Calculated properties

We ran HSE06@PBE on InAlO₃ [R3m, rhombohedral] (under biaxial strain of -0.5% in the (0001) plane) and found that its calculated minimum direct band gap is 4.230 eV. When ZnCS3 [R-3c] is calculated with MACE-MPA-0 (machine-learned potential), the formation enthalpy is 0.02 eV per atom. We ran DFT-PBEsol on AlBP₂ [P4̄m2, tetragonal] (uniaxial strain ∥ [100]: +2%) and found that its c is 5.182 Å, its volumetric mass density is 2.607 g/cm3, its mean nearest-neighbour distance is 2.115 Å, its min. B–1NN distance is 2.042 Å, its largest B–ligand distance in the first coordination shell is 2.066 Å and its mean transverse normal strain is -0.348 %. We ran PET-OMAD-S (machine-learned potential) on InAl₂SbAs₂ [I4̄m2, tetragonal] and found that its elastic stiffness coefficient c44 is 37.85 GPa, its ν_VRH is 0.282, its calculated Vickers hardness (empirical relation) is 4.367 GPa, its speed of sound (longitudinal, polycrystalline) is 4.559 km s⁻¹, its polycrystalline transverse sound velocity is 2.514 km s⁻¹ and its Debye temperature derived from elastic moduli is 279.3 K. When SrGaSiH [P3m1] is calculated with LAK, the calculated minimum direct band gap is 1.668 eV. In the lab, CdCl2 (R-3m) shows a = 3.854 Å (CdCl2 type) and a density of 4.08 g/cm³. When cadmium dichloride [R3̄m, rhombohedral] is calculated with PBE+D3(BJ), the a-axis length is 3.848 Å, the c is 17.44 Å, the volumetric mass density is 4.082 g/cm3, the mean nearest-neighbour distance is 2.648 Å, the min. Cd–1NN distance is 2.648 Å and the largest Cd–ligand distance in the first coordination shell is 2.648 Å. Experiment gives LiZnP (F-43m) a highest zone-centre phonon of 363 cm⁻¹ (Raman scattering). We ran PET-OMat-S (machine-learned potential) on half-Heusler lithium zinc phosphide (remark: without LO-TO splitting) and found that its highest phonon wavenumber at q = 0 (without LO–TO splitting) is 361 cm^-1. In the lab, Al (Fm-3m) at ambient pressure shows a band gap of 0 eV (a metal, no gap). When aluminium (under 15 GPa) is calculated with DFT-PBEsol, the calculated energy band gap is 0.00 eV.